At the r2SCAN+rVV10 level, CrN3Sc2 (I4/mmm) (at the lattice parameters of Sc2TiN3) shows a magnetic moment of 0.50 μB per atom.

At the PBEsol level, FePdPt2 (P4/mmm) (remark: not the ground state) shows a magnetic moment of 0.93 μB per atom.

At the r2SCAN+rVV10 level, CrAu5 (Pmmm) shows a magnetic moment of 0.00 μB per atom.

According to HSE06, CoP2RhY (I-4m2) (remark: not the ground state) has a magnetic moment of 0.34 μB per atom.

At the optB86b-vdW level, IrMnNiTa (Pmmm) (at the lattice parameters of VMnIrNi) shows a magnetic moment of 0.43 μB per atom.

At the HSE06 level, tetragonal MnN ((001)-plane biaxial strain: +0.8%) shows a magnetic moment of 0.00 μB per atom.

At the LDA level, MoAu3 (Pmmn) shows a magnetic moment of 0.15 μB per atom.

At the HLE17 level, Cd3Mn3Se4Te2 (P3m1) (remark: not the ground state) shows a magnetic moment of 1.25 μB per atom.

At the TM level, Mn2MoPt (P4/mmm) (at the lattice parameters of CrMn2Pt) (remark: doubtful) shows a magnetic moment of 0.93 μB per atom.

At the PBEsol level, MgRh3V2 (P4/mmm) (at the lattice parameters of MgTi2Rh3) shows a magnetic moment of 0.38 μB per atom.

According to PBEsol+SOC, As2CoLaNi (F222) has a magnetic moment of 0.12 μB per atom.

At the PBEsol level, XA-type CoFe2Si ((001)-plane biaxial strain: +0.75%) shows a magnetic moment of 1.22 μB per atom. Experiment gives unstrained CoFe2Si (inverse Heusler Xa (Hg2CuTi type), F-43m) a saturation moment per atom of 1.248 μB.